Computed values

With DFT (PBEsol), we obtain for AlAs (+1% biaxial strain in the (111) plane) a volume of 23.3 Å³/atom. As measured, unstrained AlAs (F-43m) has a volume of 22.67 Å³/atom (diffraction).

Calculations on VW4Si10 [I4/mmm] (+1% biaxial strain in the (100) plane) with DFT (PBE) yield a volume of 13.7 Å³/atom.

With PET-OMat-S (machine-learned potential), we obtain for orthorhombic Pb₃HfNb₂O₉ [Cmmm] (-0.5% biaxial strain in the (001) plane) a volume of 14.0 Å³/atom.

With DFT (PBE), we obtain for Ru (+0.75% biaxial strain in the (10-10) plane) a volume of 13.9 Å³/atom. In the lab, unstrained Ru (P63/mmc) shows a volume of 13.55 Å³/atom (diffraction).